Simulation summary

| Compound | Space group | Case | Theory | Remark | Average volume per atom [A^3/atom] | measured |
|---|---|---|---|---|---|---|
| SbNiO3 | R3c | - | MACE-MPA-0 (machine-learned potential) | not the ground state | 12.1 | - |
| Si6Ge5Sn | P3m1 | uniaxial [0001] strain of +1% | PET-OMat-S (machine-learned potential) | - | 23.0 | - |
| TlInCr4O9 | C2/m | - | PBE+U | - | 12.0 | - |
| SiO2 | I41/amd | - | DFT (PBE) | - | 8.8 | SiO2 (P3221): volume 12.56 Å³/atom (diffraction) |
| Cs3HBr2 | P-6m2 | - | PET-MAD-S 1.6 (machine-learned potential) | - | 43.5 | - |
| BaPdAgIn2 | I4mm | - | DFT (PBEsol) | - | 24.9 | - |
| pyrochlore Y2Hf2O7 | Fd-3m | - | DFT (PBE) | - | 13.2 | - |
| Y4CdAs4S | R3m | - | PET-OMat-S (machine-learned potential) | - | 32.7 | - |
| B-Ta2O5 | C2/c | - | DFT (PBEsol) | - | 12.0 | Ta2O5 (Pmmm): volume 12.73 Å³/atom (diffraction) |
| ordered Hg0.5Zn0.5Te | R3m | (11-20) biaxial strain, ε = -1% | Stillinger-Weber (force field) | - | 30.6 | - |
| ordered Mg0.75Zn0.25O | Pm-3m | uniaxial [111] strain of -1.5% | DFT (PBE) | - | 9.7 | - |
| Pt3Cd3Pb2 | Pmm2 | - | DFT (PBEsol) | - | 20.3 | - |
| TiWC | P3m1 | +1% biaxial strain in the (10-10) plane | DFT (PBEsol) | - | 12.5 | - |
| Mn3CoF8 | P-4 | - | PBE+U | - | 12.0 | - |
| cubic PbVO3 | Pm-3m | - | PET-OMat-S (machine-learned potential) | - | 12.2 | PbVO3 (P4mm): volume 13.45 Å³/atom (90 K, diffraction) |
| ordered Hf0.5Ti0.5Ge0.5Si0.5O4 | I-4m2 | P = 10 GPa | PET-MAD-S 1.6 (machine-learned potential) | - | 10.3 | - |
| wurtzite GaP | - | (0001) biaxial strain, ε = +0.75% | DFT (PBE) | - | 21.1 | unstrained GaP (F-43m): volume 20.24 Å³/atom (diffraction) |
| Si5C3Ge2 | Cm | +2.4% uniaxial strain along [001] | GFN1-xTB (tight binding) | doubtful: this method may have relaxed the cell to another structure than the given one | 15.5 | - |
| Cs2AuAsI6 | I4/mmm | - | PET-MAD-S 1.6 (machine-learned potential) | - | 39.8 | - |
| Sr2ZrNbO6 | P4/mmm | - | SevenNet-l3i5 (machine-learned potential) | - | 14.2 | - |
| CoPt2Si6 | I4/mmm | - | PET-OMat-S (machine-learned potential) | - | 15.1 | - |
| ordered W0.75Mo0.25S2 | Imm2 | uniaxial [100] strain of -1% | PET-MAD-S 1.6+D3(BJ) (machine-learned potential) | - | 17.8 | - |
| InB3P4 | R3m | P = 3 GPa | DFT (PBE) | - | 14.3 | - |
| PbZnSSe | P4/mmm | P = 6 GPa | r2SCAN meta-GGA | - | 21.3 | - |
| cubic Pt3Al | - | - | DFT-LDA | - | 14.2 | - |
| Zr3Al3C5 | P63/mmc | P = 1.5 GPa | PET-OMat-S (machine-learned potential) | - | 12.2 | - |
| Co2HfWO8 | Amm2 | - | PET-OMat-S (machine-learned potential) | not the ground state | 13.6 | - |
| Pb3SnHf2O9 | P4/mmm | - | DFT (PBEsol) | - | 13.8 | - |
| Hf4ZrN5 | R-3m | +2% biaxial strain in the (010) plane | DFT (PBEsol) | - | 11.7 | - |
| MnP-type WP | - | (001) biaxial strain, ε = +1.5% | DFT (PBE) | - | 15.0 | unstrained WP (Pnma): volume 14.39 Å³/atom (diffraction) |
| B11 TiAg | - | - | DFT-LDA | - | 16.1 | TiAg (P4/mmm): volume 17.17 Å³/atom (diffraction) |
| La2Zr2O7 | Fd-3m | uniaxial [111] strain of +0.5% | DFT (PBEsol) | - | 14.1 | unstrained La2Zr2O7 (Fd-3m): volume 14.26 Å³/atom (diffraction) |